trigonal ordered PtSe1.2Te0.8 [P-3m1], +1.5% uniaxial strain along [1-100] by r2SCAN+D3(BJ) -> DOS near E_F (about ±0.4 eV) 0.332 states/eV per atom, energy relative to the unstrained structure 1.835 meV/atom, stress along the uniaxial loading direction (positive for tension) 1.800 GPa
orthorhombic As (arsenic) [Imma] by r2SCAN+D3(BJ) -> cell volume per atom 21 Å³ per atom; vs measured: As (R-3m): volume = 21.33 Å³/atom (78 K, diffraction)